Calculated properties

Q: What does hybrid DFT (HSE06) give for Li₂LuMnSe₄ (P2/m)?
A: The largest on-site spin moment is 4.263 Bohr magnetons.

Task: estimate the DFT (r2SCAN) result for BaCdMnO₄ (Fmm2).
Answer: largest on-site spin moment 2.756 Bohr magnetons

Task: estimate the AM05 result for CaMnSb2 (P4/nmm) (+3% biaxial strain in the (001) plane).
Answer: largest on-site spin moment 3.992 Bohr magnetons

Task: estimate the hybrid DFT (HSE06) result for Ca₃CrN₃ (Cmcm).
Answer: largest on-site spin moment 0.933 Bohr magnetons

Task: estimate the hybrid DFT (HSE06) result for In₂TiFCl₄ (P4/mmm).
Answer: largest on-site spin moment 0.877 Bohr magnetons

Q: What does optPBE-vdW give for FeGe₂F₆ (P1̄)?
A: The largest on-site spin moment is 3.648 Bohr magnetons.

Q: What does CAM-B3LYP give for Ca2MnI6 (P-31m) (at 1 GPa)?
A: The largest on-site spin moment is 4.531 Bohr magnetons.

Q: What does HSE12 give for UPt₂Si₂ (I4/mmm)?
A: The largest on-site spin moment is 2.571 Bohr magnetons.
Experimentally, UPt2Si2 (P4/nmm) has an ordered moment of 1.93 μB (for U, the component along c, beside a modulation of 0.72 μB, at 2.3 K, by neutron diffraction, on a single crystal).